Simulation summary

Calculations on a (1 0 1)-oriented surface of chromium boride Cr3B2 [P4/mbm] (8.9 Å film) with HSE06 hybrid DFT yield a calculated band gap of 0.00 eV. Experiment gives bulk Cr3B2 (phase not stated) a band gap of 0 eV (metallic, no gap).
With HSE06+D3(BJ), we obtain for a free-standing 2D crystal of VPt4S3Se7 [Cm] (1 layer) a magnetic moment of 0.07 μB/atom.
With DFT-LDA, we obtain for Ag2Te2O7 [Imma] a density of states within about 0.4 eV of the Fermi level of 0.337 states/eV per atom.
Calculations on orthorhombic BaSi2 [Pnma] with HSE06 hybrid DFT yield a lattice constant a of 8.998 Å, a lattice constant b of 6.729 Å and a lattice constant c of 11.55 Å. Experiment gives it a = 8.92, b = 6.75, c = 11.57 Å (diffraction, on the paper's own axes).
With rev-vdW-DF2, we obtain for the zirconium titanium antimonide Zr3Ti2Sb3 [P63/mcm] a density of states within about 0.4 eV of the Fermi level of 0.913 states/eV per atom.
Calculations on the yttrium aluminum indium telluride YAl2In3Te6 [C2/m] with LAK yield a density of states within about 0.4 eV of the Fermi level of 0.186 states/eV per atom.
Calculations on Mn substituting for Rh in ScRh2NiB [P4/mmm] (1 in 12) with HSE06 hybrid DFT (remark: doubtful: it includes the strain energy of another functional's geometry) yield a substitution energy of 2.46 eV.
Calculations on a (1 0 1)-oriented surface of strontium iron phosphide SrFe2P2 [I4/mmm] (3.6 Å film) with PBEsol+DMFT yield a largest lasting moment of a d shell in the paramagnet of 1.801 μB and a largest instantaneous moment of a d shell of 2.249 μB.
Calculations on Al2BP2As (1 0 0) [I-4m2] (3.6 Å film) with HSE06 hybrid DFT (remark: doubtful: it includes the strain energy of another functional's geometry) yield a surface energy of 0.62 J/m2.
With PET-MAD-S 1.6 (machine-learned potential), we obtain for TiSiGe [Fdd2] a volume of 14.8 Å³/atom.
Calculations on Ga3AlAs3Sb (11-20) [R3m] (10.2 Å film) with r2SCAN meta-GGA yield an electron affinity of 4.19 eV.
With r²SCAN+D3(BJ)-ATM, we obtain for a free-standing 2D crystal of tantalum molybdenum sulfide TaMo2S6 [Cm] (2 layers) a density of states within about 0.2 eV of the Fermi level of 0.285 states/eV per atom.